Computed values

DFT-PBEsol run on CrWMo2C2N2 [P-3m1] finished: atomic volume = 9.5 A^3/atom
GAM run on tetragonal FeRh2Al [P4/mmm, no. 123], moments aligned in the same direction finished: electronic DOS in a window of about ±0.4 eV centered on the Fermi energy = 0.689 states/eV per atom, spin polarization around the Fermi energy = -64.93 %, largest local magnetic moment (spin contribution) = 3.339 μ_B
optB86b-vdW run on C4Br4S3 [P-1] finished: calculated band gap = 1.46 eV
DFT-r2SCAN run on tetragonal TiGeSe [P4/nmm, no. 129], uniaxial strain ∥ [100]: +0.5% finished: unit-cell parameter c = 7.889 angstrom, D_calc = 6.443 g/cm3, avg. NN distance rNN = 2.658 angstrom, shortest Ti nearest-neighbour distance = 2.711 angstrom, distance from Ti to its farthest first-shell neighbor = 2.833 angstrom, mean lateral strain ε_lat = -0.130 %
DFT-PBEsol run on hexagonal Pt3Ni [P63/mmc, no. 194], under 8 GPa finished: calculated band gap = 0.00 eV
DFT-HSE06 run on tetragonal Sr4Zr3O10 [I4/mmm, no. 139], uniaxial strain ∥ [110]: +1% finished: calculated smallest direct gap = 5.073 eV
DFT-r2SCAN run on tetragonal Fe7Pt [I4/mmm, no. 139] finished: elastic stiffness constant C13 = 160.7 GPa, elastic stiffness constant C33 = 269.2 GPa, elastic stiffness constant C44 = 106.7 GPa, largest local magnetic moment (spin contribution) = 2.961 μ_B, Poisson's ratio (Hill) = 0.320, polycrystalline longitudinal sound velocity = 5.523 km/s
MS0 run on hexagonal MnB2 [P6/mmm, no. 191] finished: atomic volume = 7.7 A^3/atom; vs lab value: volume 7.93 Å³/atom (diffraction)